compound; symmetry; case; theory; remark; result; experiment
LaSeO₃F (0 1 0) surface; P2₁/m, monoclinic; 3.7 Å film; HSE12s; doubtful: it includes the strain energy of another functional's geometry; surface energy per unit area 0.5 J/m2; -
Cd₅ZnO₆; C2/m, monoclinic; -; HSE06; -; calculated energy band gap 1.0 eV; Cd5ZnO6 (alloy, Fm-3m): optical gap 2.88 eV (film, optical absorption)
PtSbAs (0 1 0) surface; P2₁/c, monoclinic; 9.4 Å film; PBEsol; -; surface energy per unit area 1.1 J/m2; -
Ir₃RhAl₄ (1 0 0) surface; I4/mmm, tetragonal; 4.2 Å film; PBEsol; -; work function Φ 5.0 eV; -
Bi₂Sb₄S₄Te₅; -; Ge_Bi (next to 2 S and 4 Te) in a sheet, 1 in 4; HISS; -; "calculated widest band gap in the vicinity of the Fermi level 0.870 eV; calculated E_gap (HOMO-LUMO) 0.326 eV; maximum site-projected spin moment 0.169 μ_B"; -
Zr₂Ti₂N₃ (0 0 1) surface; C2/m, monoclinic; 10.2 Å film; MACE-MPA-0 (machine-learned potential); -; surface energy per unit area 1.8 J/m2; -
Rh5NiIn6; P2/m; (001) surface, 6.8 Å film; PBEsol; -; density of states within about 0.2 eV of the Fermi energy 0.437 states/eV per atom; -
ZrTiZn₄; F4̄3m, cubic; -; PBEsol+DMFT; -; "max. long-lived d moment (PM state) 1.134 μ_B; largest equal-time local magnetic moment of any d shell 1.979 μ_B"; -
Ti2Al; P-62m; (10-10) surface, 4.3 Å film; MEAM (force field); -; surface energy per unit area 1.9 J/m2; -
KZrSe2F; P21/m; I substituting for Se (5-fold site), 1 in 16; LDA; doubtful: it includes the strain energy of another functional's geometry; substitution energy E_sub -0.2 eV; -
TiRh2Al; I4/mmm; neutral Ti-on-Al antisite, 32-atom cell, from the pure elements; HSE06; doubtful: it includes the strain energy of another functional's geometry; ΔE_f 1.5 eV; -
MgLa₂Si₂; P4/mbm, tetragonal; neutral V_La, 30-atom cell, from the pure elements; LAK; doubtful: it includes the strain energy of another functional's geometry; ΔE_f 4.2 eV; -
Ba₃SeF₃; R3̄, rhombohedral; -; r²SCAN; -; "calculated widest band gap in the vicinity of the Fermi level 2.517 eV; calculated E_gap (HOMO-LUMO) 0.524 eV"; -
Pd5Ni; C2/m; -; PBEsol; -; "polycrystalline longitudinal sound velocity 5.011 km/s; speed of sound (shear waves, polycrystal) 2.399 km/s; θ_D^el 333.3 K"; -
Sr₂AgSn₅; I4mm, tetragonal; -; PBEsol; -; density of states within about 0.4 eV of the Fermi energy 0.430 states/eV per atom; -
TiBiSe₂ (112̄0) surface; P6̄m2, hexagonal; 7.0 Å film; PBEsol; -; net magnetization 0.0 μB/atom; -
chalcopyrite ZnSnP2; I-42d; Er substituting for Sn, 1 in 8; PBEsol; -; substitution energy E_sub -0.2 eV; -
Mn2GeBr6; C2/m; sheet, 1 layer; vdW-DF-C09; -; conduction-band effective mass 1.49 mₑ; -
Ti₂Fe₂Rh₂GaAl; P4̄m2, tetragonal; -; r²SCAN; -; "calculated widest band gap in the vicinity of the Fermi level 0.213 eV; calculated E_gap (HOMO-LUMO) 0.213 eV"; -
ScMnF₅; C2/c, monoclinic; -; DD-RSH-CAM; -; "calculated widest band gap in the vicinity of the Fermi level 9.757 eV; calculated E_gap (HOMO-LUMO) 9.757 eV; maximum site-projected spin moment 4.475 μ_B"; -
celestine (SrSO₄); -; (0 0 1) slab, 10.3 Å film; PBEsol; -; valence band maximum below the vacuum level 7.1 eV; -
SiSSe; P2₁/c, monoclinic; two-dimensional (2D) nanosheet, 2 layers; LDA; -; electron affinity χ 3.4 eV; -
Ti₂Cl₃I₃; Amm2, orthorhombic; Sn_Ti, 1 in 8; r2SCAN+D3(BJ); doubtful: the cells may differ in a second way, such as a distortion that only some of them made, so their differences needn't come from the stated change; "net μ_spin per cell 6 μ_B; maximum site-projected spin moment 1.014 μ_B"; -
Zr₂MoSi₂; P4/mbm, tetragonal; neutral V_Mo, 30-atom cell; PBEsol; -; density of states within about 0.4 eV of the Fermi energy 0.436 states/eV per atom; -
NbVSb₄; Cm, monoclinic; Ti_Nb, 1 in 6; AM05; doubtful: it includes the strain energy of another functional's geometry; substitution energy E_sub -0.3 eV; -
MgPd₂Cu; Fm3̄m, cubic; -; PBEsol; -; K_0 142 GPa; -
Hf₂Te₃; P2₁/m, monoclinic; -; r2SCAN+SOC; doubtful; density of states within about 0.2 eV of the Fermi energy 0.244 states/eV per atom; -
Ag₄Cu₅; C2/m, monoclinic; -; r2SCAN-L; doubtful: it includes the strain energy of another functional's geometry; heat of formation 0.1 eV atom⁻¹; -
HPbOI; -; P_O in a sheet, 16.7% P; r²SCAN; -; "distance between the outermost atomic planes 4.486 Å; avg. dopant–NN distance 1.411 Å; relative change in area per atom 3.636 %"; -
C49 HfSi₂; -; Ga_Si (next to 6 Hf and 2 Si), 12.5% Ga; HSE06; -; density of states within about 0.4 eV of the Fermi energy 0.140 states/eV per atom; -
Hf₆Co₄Si₃Ge₃; Amm2, orthorhombic; -; SOGGA; -; atomic volume 15 Å³/atom; -
YPdAuZn₅; C2/m, monoclinic; -; PBEsol; doubtful: the cell and its end members may not have kept one structure; formation energy referenced to the Immm phases of YAu₂Zn₅ and YPd₂Zn₅ 2.778 meV per atom; -